crystal & space group & system & method & remark & cell volume per atom [Å^3/atom] & measured \\
\hline
tantala & Cmmm, orthorhombic & +1% biaxial strain in the (100) plane & PBE & - & 14.3 & unstrained Ta2O5 (Pmmm): volume 12.73 Å³/atom (diffraction) \\
beta-Mn2V2O7 & C2/m & - & PBE & - & 12.6 & volume 12.85 Å³/atom (diffraction) \\
Sc$_{6}$GaAlN$_{8}$ & P3m1, trigonal & - & MACE-MPA-0 (machine-learned potential) & doubtful & 12.8 & - \\
Li2NaAs & Fm-3m & - & LDA & - & 15.4 & - \\
WMo$_{3}$N$_{4}$ & P3m1, trigonal & - & LDA & - & 9.7 & - \\
Ti$_{5}$Al$_{2}$C$_{3}$ MAX phase & - & +3% biaxial strain in the (0001) plane & PBEsol & - & 13.5 & - \\
InCuO & C2/c, monoclinic & - & PBEsol & - & 17.8 & - \\
B2 ruthenium aluminide & - & -1.6% uniaxial strain along [001] & PBEsol & - & 13.1 & unstrained RuAl (Pm-3m): volume 13.39 Å³/atom (diffraction) \\
FePt$_{2}$Pd & P4/mmm, tetragonal & - & PBEsol & - & 14.2 & - \\
TbV$_{3}$Ga$_{2}$ & P$\bar{6}$2m, hexagonal & - & PBE & - & 17.6 & - \\
Na$_{3}$VAs$_{2}$Cl$_{2}$ & Fmm2, orthorhombic & at 2 GPa & AM05 & - & 22.6 & - \\
NbP & Fm-3m & - & PBE & - & 16.3 & - \\
SnGeSe4 & P2/m & -3% biaxial strain in the (100) plane & LDA & - & 22.6 & - \\
GeSiO$_{4}$ & F$\bar{4}$3m, cubic & - & rigid-ion Morse (force field) & - & 18.9 & - \\
DyCr$_{6}$Ge$_{6}$ & P6/mmm, hexagonal & - & PBE & - & 14.4 & - \\
PdNiGeSi & P2$_{1}$/m, monoclinic & +4.5% biaxial strain in the (001) plane & PBE & - & 15.0 & - \\
VWO$_{5}$ & Pmn2$_{1}$, orthorhombic & +2.4% biaxial strain in the (001) plane & r2SCAN & - & 13.3 & - \\
Ti$_{3}$V$_{2}$N$_{5}$ & R$\bar{3}$m, rhombohedral & at 10 GPa & PBEsol & - & 8.7 & - \\
Fe3Co2Ni7 & P-4m2 & +2.4% biaxial strain in the (001) plane & MEAM (force field) & - & 11.5 & - \\
alpha-magnesium dichloride & - & -1.2% biaxial strain in the (0001) plane & MACE-MPA-0+D3(BJ) (machine-learned potential) & - & 21.5 & unstrained MgCl2 (R-3m): volume 21.88 Å³/atom (diffraction) \\
Ga$_{4}$Al$_{3}$As$_{7}$ & R3m, rhombohedral & - & PET-OMat-S (machine-learned potential) & - & 23.7 & - \\
LiCuAg$_{6}$O$_{4}$ & C2, monoclinic & -2% biaxial strain in the (010) plane & PBE & doubtful: the cells may differ in a second way, such as a distortion that only some of them made, so their differences needn't come from the stated change & 14.8 & - \\
Si$_{11}$C & Pm, monoclinic & - & GFN1-xTB (tight binding) & - & 20.0 & - \\
Y$_{2}$Sc$_{2}$InN$_{5}$ & I4/mmm, tetragonal & -0.8% biaxial strain in the (001) plane & PBEsol & - & 12.7 & - \\